{"formula": "MgCdSe2", "sg": "No. 115", "case": "on the lattice of MgCdS2", "xc": "r2SCANh", "calculated Eg [eV]": 3.07}
{"formula": "CsS", "sg": "No. 187", "xc": "RS-DDH", "calculated Eg [eV]": 3.49}
{"formula": "rock-salt CaO", "case": "+0.8% uniaxial strain along [110]", "experiment": "unstrained CaO (Fm-3m): band gap = 7.0 eV", "xc": "TPSSh", "calculated Eg [eV]": 4.67}
{"formula": "NbVAu2", "sg": "No. 123", "xc": "PBEsol+SOC", "calculated Eg [eV]": 0.00}
{"formula": "CsCdP", "sg": "No. 129", "xc": "hybrid DFT (HSE06)", "calculated Eg [eV]": 1.13}
{"formula": "Mg2HfTiO6", "sg": "No. 146", "case": "-1.5% uniaxial strain along [0001]", "xc": "DFT (r2SCAN)", "calculated Eg [eV]": 4.14}
{"formula": "In2AlP2As", "sg": "No. 119", "case": "-0.8% biaxial strain in the (001) plane", "xc": "DFT-PBEsol", "calculated Eg [eV]": 0.86}
{"formula": "Ga2PBi", "sg": "I-42d", "xc": "hybrid DFT (HSE06)", "calculated Eg [eV]": 0.41}
{"formula": "SnPbAuCl7", "sg": "No. 1", "xc": "DFT-PBEsol", "calculated Eg [eV]": 1.21}
{"formula": "Zn4S2SeTe", "sg": "No. 160", "xc": "DFT (LDA)", "calculated Eg [eV]": 0.00}
{"formula": "In4Ga3N7", "sg": "R3m", "xc": "DFT-PBEsol", "remark": "doubtful: the gap is so narrow that the bands may be crossed or inverted", "calculated Eg [eV]": 0.02}
{"formula": "Li2InI3", "sg": "No. 115", "case": "at 4 GPa", "xc": "DFT (r2SCAN)", "calculated Eg [eV]": 2.22}
{"formula": "Mo2IrCu", "sg": "No. 69", "xc": "hybrid DFT (HSE06)", "calculated Eg [eV]": 0.00}
{"formula": "InAu2ZnGa", "sg": "No. 156", "xc": "HSE03", "remark": "doubtful: it relaxed to a cell whose proportions differ from the given one's by over 8%", "calculated Eg [eV]": 0.00}
{"formula": "Se5S3", "sg": "No. 1", "case": "at 4 GPa", "xc": "DFT (LDA)", "calculated Eg [eV]": 0.31}
{"formula": "Fe2Co3Sn", "sg": "No. 164", "case": "on the lattice of Fe2Co3Ge", "xc": "PBEsol+DMFT", "calculated Eg [eV]": 0.00}
{"formula": "Nb2Mo2CN3", "sg": "No. 156", "xc": "optPBE-vdW", "calculated Eg [eV]": 0.00}
{"formula": "InSn", "sg": "No. 141", "experiment": "InSn (phase not stated): band gap = 0 eV (a metal, no gap)", "xc": "hybrid DFT (HSE06)", "calculated Eg [eV]": 0.00}
{"formula": "Zr6Ta3IrRh2", "sg": "No. 65", "xc": "HSEsol", "calculated Eg [eV]": 0.00}
{"formula": "GeSi4", "sg": "No. 12", "experiment": "Si0.8Ge0.2 (alloy, amorphous): optical gap = 1.62 eV (film, hydrogenated (a-Si1-xGex:H), glow discharge)", "xc": "evGW0@r2SCAN", "calculated Eg [eV]": 1.02}
{"formula": "YAlAs2", "sg": "P3m1", "xc": "HSE06@PBE", "calculated Eg [eV]": 1.52}
{"formula": "GaAl2N3", "sg": "No. 44", "experiment": "GaAl2N3 (alloy, P63mc): band gap = 4.87 eV (film, optical transmittance and reflectance)", "xc": "evGW@r2SCAN", "calculated Eg [eV]": 5.08}
{"formula": "ScIn2N3", "sg": "No. 164", "case": "-1.5% biaxial strain in the (0001) plane", "xc": "GW (G0W0 from HSE06)", "calculated Eg [eV]": 2.34}
{"formula": "Li2HgSiSe2Te2", "sg": "No. 42", "case": "+2.4% shear strain between [010] and [100]", "xc": "hybrid DFT (HSE06)", "calculated Eg [eV]": 1.36}